First-principles data

Y8SiSe3S4 [R-3m, #166], neutral Y_i, 32 atoms per supercell / vdW-DF3-opt1 / density of states within about 0.4 eV of the Fermi level: 0.449 states/eV per atom
Ta4V3Rh [P4/mmm, #123], Mo_V (site 3 of 3), on 1 of 12 sublattice sites / PBEsol / density of states within about 0.4 eV of the Fermi level: 1.028 states/eV per atom
RuFeSi [Cmcm], Co substituting for Fe, 12.5% Co / HSE06 (remark: doubtful: the cell isn't fully relaxed) / density of states within about 0.4 eV of the Fermi level: 0.231 states/eV per atom / spin polarisation near the Fermi level: 5.91 % / net spin moment of the cell: 24.61 μB / largest spin moment on one atom: 3.149 μB
AgAlTe2 [I-42d, #122] / AM05 / calculated widest gap near the Fermi level: 1.138 eV / calculated gap between filled and empty levels: 1.138 eV; vs experiment: band gap = 2.3 eV
Y2C, (001)-oriented film, ~8 Å thick / PBEsol / lattice constant a: 7.219 Å / lattice constant b: 7.219 Å / mean distance to the nearest neighbour: 2.379 Å / height between the outermost atoms: 5.224 Å
Rh3Ni7 [C2/m, #12], (100) face, 12.7 Å thick film / PBEsol / magnetic moment: 0.68 μB per atom
K2AgVCl6 [P-3m1, #164], neutral Va_K, relative to the pure elements, supercell of 30 atoms / PBEsol / formation energy: 3.19 eV
TiTaWRu [P4mm, #99], (110) face, 13.3 Å thick film / r2SCAN / work function: 4.58 eV
Sc9Hf6As2N10 [Cm, #8], dopants far apart / HSE06 (remark: doubtful: it includes the strain energy of another functional's geometry) / interaction energy of the pair (negative for attraction): -0.639 eV
Fe3CoNi, (11-20)-oriented film, t ≈ 7 Å, outermost Fe atoms replaced with Ru / HSE06 (remark: doubtful) / work function: 4.37 eV
Sc5Pd4Zn [P4/mmm, #123] / PBEsol (remark: without LO-TO splitting) / highest zone-center phonon: 248 cm⁻¹
Ti5WZn2 [I4/mmm], (100) surface, 11.3 Å film / r2SCAN / surface energy: 2.09 J/m²
Pb8S5Se3 [P2/m, #10], Te_Se (site 1 of 2), on 1 of 6 sublattice sites / r2SCAN / lattice constant a: 7.450 Å / lattice constant b: 8.583 Å / lattice constant c: 7.447 Å / mean distance from the doped site to its 6 nearest neighbours: 3.150 Å / change in volume per atom: 1.136 %
ScCoP [Pnma], (010) surface, 9.3 Å film / HISS / work function: 3.83 eV
TiMo2Al8 [Cm, #8] / MGGAC / density of states within about 0.4 eV of the Fermi level: 0.373 states/eV per atom
Nb4SiBi2 [I4/mcm, #140] / GAM (remark: doubtful: it includes the strain energy of another functional's geometry) / formation energy: -0.35 eV per atom
Ti2NbCo6Pt3 [Pm, #6], Ni_Pt (next to 8 Co, 2 Nb and 2 Ti), on 1 of 6 sublattice sites / r2SCAN+rVV10 (remark: doubtful: it includes the strain energy of another functional's geometry) / substitution energy: -0.62 eV
Ti2NbAl9 [I4/mmm, #139], Hf_Ti, on 1 of 8 sublattice sites / HSE06 (remark: doubtful: it includes the strain energy of another functional's geometry) / substitution energy: 0.11 eV
K4AgCl5 [I4, #79], (100) face, 14.3 Å thick film / r2SCAN / electron affinity: 1.74 eV
AuCu7Sn8 [P2/m, #10], Bi_Sn (site 3 of 3), on 1 of 16 sublattice sites / HSE06 / substitution energy: 0.27 eV
IrGe [Pnma, #62], (100) face, 13.9 Å thick film / HSE06 / work function: 4.86 eV
SrCuBi [P6_3/mmc, #194], Co_Cu, on 1 of 8 sublattice sites / r2SCAN (remark: doubtful: the run may have ended in a false, metastable or unconverged electronic or spin state) / lattice constant a: 4.633 Å / lattice constant c: 8.921 Å / mean distance from the doped site to its 3 nearest neighbours: 2.654 Å / change in volume per atom: -0.290 %
YNi4Ga2Al [R-3m, #166], (10-10) face, 5.8 Å thick film / HISS / calculated band gap: 0.00 eV
Ti2V13W12 [Cm, #8], dopants far apart / r2SCAN / shortest distance between the two Ti atoms: 4.397 Å